hybrid DFT (HSE06) predicts that Pd3Co7 [C2/m] has a calculated band gap of 0.00 eV. hybrid DFT (HSE06) gives δ-Al3Ni2 [P-3m1] a calculated band gap of 0.00 eV. hybrid DFT (HSE06) gives Co2Al3 [P-3m1] ((11-20) in-plane biaxial strain of +2%) a calculated band gap of 0.00 eV. M08-SO predicts that Cs2SiH6 [Fm-3m] (under uniaxial strain of +2% in the [001] direction, other dimensions fixed) has a calculated band gap of 5.00 eV. DFT (PBEsol) predicts that PuSn2 [Cmmm] has a calculated band gap of 0.00 eV. hybrid DFT (HSE06) gives Sc2S2Se [Immm] (under +1.5% shear between [001] and [100]) a calculated band gap of 2.16 eV. rMS-RPBEl predicts that Ba2DyBiO6 [Fm-3m] (at a pressure of 4 GPa) has a calculated band gap of 0.00 eV. hybrid DFT (HSE06) predicts that Li2RuO3 [Immm] has a calculated band gap of 0.00 eV. Measurements on Li2RuO3 (monoclinic dimerized honeycomb (valence bond crystal), P21/m) find a band gap of 0.11 eV (single crystal, 300 K, infrared reflectance with Tauc-Lorentz fit). DSH gives CsPbInCl6 [P312] (+1.5% biaxial strain in the (0001) plane) a calculated band gap of 6.43 eV. v2-sregTM predicts that TiNbNi2Cu2 [P-3m1] has a calculated band gap of 0.00 eV. GW (G₀W₀@r2SCAN) predicts that β-SnS [Cmcm] has a calculated band gap of 0.77 eV. Measurements on SnS (Pnma) find a band gap of 1.07 eV. DFT (LDA) gives BaCrF6 [Fm-3m] a calculated band gap of 0.00 eV. DFT (r2SCAN) gives NaLaRu2O6 [P4/mmm] a calculated band gap of 0.00 eV. DFT (r2SCAN) predicts that V2MoO6 [P-31m] has a calculated band gap of 0.00 eV. DD-RSH-CAM gives BiGa2AlN4 [I-4] a calculated band gap of 1.13 eV. r2SCANh predicts that Y2InGaAl3Sb7 [Cm] (remark: doubtful) has a calculated band gap of 0.38 eV.